Simulation summary

formula  symmetry  case  functional  remark  result  measured
MnGa₂  P6/mmm  -  optPBE-vdW  -  ΔH_f 0.16 eV atom⁻¹  -
Rb₂PdOSe  Imm2  shear strain of +3.6% between the [010] and [001] directions  HSE06  -  computed direct gap E_g,dir 2.798 eV; strain energy 0.564 meV atom⁻¹; shear stress component 0.204 GPa  -
hcp Zr  -  -  optB88-vdW  -  N(E) within ~0.2 eV of E_F 1.142 states/eV per atom; average electron speed at the Fermi level 2.824 10⁵ m/s; free-carrier plasma energy averaged over all directions 3.997 eV; ω_p (basal plane) 3.870 eV; unscreened plasma frequency along c 4.240 eV; directionally averaged resistivity–mean free path product 13.52 10⁻¹⁶ Ω m²  -
CsLiCdF₆  P312  -  r2SCAN  -  theoretical density 3.718 g/cm³; mean distance to the closest neighbouring atom 2.118 Å; a 5.371 Å  -
Zn8Se5Te3  P3m1  -  r2SCAN  -  theoretical density 5.420 g/cm³; mean distance to the closest neighbouring atom 2.496 Å; a 4.123 Å; c-axis lattice parameter 27.07 Å; mean Zn-site bond distance (CN = 4) 2.531 Å  -
Ga₂Al₂As₃Bi  Fmm2  -  WC  -  computed direct gap E_g,dir 0.287 eV  -
Cd₅S₂SeTe₂  R3m  -  PET-OMat-S (machine-learned potential)  -  bulk modulus B 42 GPa  -
TiRu₃  P6₃/mmc  -  MACE-MPA-0 (machine-learned potential)  -  bulk modulus B 244 GPa  -
MgHgS₂  P3m1  -  r2SCAN  -  m_e* 0.15 m0  -
Eu₂HfZrP₄  P2/m  -  r2SCAN  not the ground state  polycrystalline longitudinal elastic wave velocity v_l 5.070 km s⁻¹; S-wave velocity of the polycrystalline material 3.062 km s⁻¹; Θ_D (elastic) 362.3 K  -
InAl3Sb2P2  P3m1  -  r2SCAN  -  theoretical density 3.985 g/cm³; mean distance to the closest neighbouring atom 2.477 Å; a 4.183 Å; c-axis lattice parameter 13.79 Å; mean Sb-site bond distance (CN = 4) 2.647 Å  -
La2Pd2PBiO2  P4mm  at 5 GPa  HSE12s  -  volume per atom 18.5 Å3/atom  -
Sr₂MgSe₃  P3̄m1  -  r2SCAN  -  m_e* 0.41 m0  -
CdZn₂S₃  P3m1  +0.8% biaxial strain parallel to (112̄0)  PBEsol  -  a 3.902 Å; c-axis lattice parameter 9.711 Å; theoretical density 4.434 g/cm³; mean distance to the closest neighbouring atom 2.356 Å; smallest first-neighbour distance of sulfur 2.318 Å; distance from S to its farthest first-shell neighbor 2.520 Å  -
NiO  Fm-3m  -  LDA+U  not the ground state  volume per atom 8.4 Å3/atom  volume = 9.11 Å³/atom (diffraction)
BaSnTe₂  R3̄m  -  PBEsol  -  m_e* 0.20 m0  -
ZrTiCl6  Fm-3m  -  r2SCAN  not the ground state  N(E) within ~0.4 eV of E_F 0.408 states/eV per atom; spin polarization around the Fermi energy 93.34 %; highest spin moment of any atom 1.387 μ_B  -
Pb₃O₄  Pbam  under uniaxial strain of +4.5% in the [010] direction, other dimensions fixed  LDA  -  strain energy 10.07 meV atom⁻¹; σ (uniaxial, tension positive) 4.188 GPa  -
Cd₂Zn₂TeS₃  Cm  -  PBEsol  doubtful  m_h* (harmonic average over directions) 0.213 m0  -
Ti₂TaMo₃  Cmmm  -  PBEsol  -  N(E) within ~0.2 eV of E_F 1.462 states/eV per atom; shear modulus (VRH average) 37.01 GPa; Young's modulus (Voigt–Reuss–Hill average) 104.7 GPa; ν_H 0.414; polycrystalline longitudinal elastic wave velocity v_l 5.034 km s⁻¹; S-wave velocity of the polycrystalline material 1.927 km s⁻¹  -
GdCuO₂  P6₃/mmc  -2% biaxial strain parallel to (0001)  r2SCAN  without LO-TO splitting  top zone-centre optical mode 729 cm-1  -
Ag₂HgGeTe₄  I4̄2m  (100) in-plane biaxial strain of +1.5%, no out-of-plane cell relaxation  r2SCAN  -  lowest ω_opt(Γ) (< 0 if imaginary) 24.23 cm-1  -
TaWMo₂N₄  Amm2  -  WC  doubtful: it includes the strain energy of another functional's geometry  ΔH_f -0.89 eV atom⁻¹  -
CuPd₂In₃  P4/mmm  -  SG4  -  ΔH_f -0.35 eV atom⁻¹  -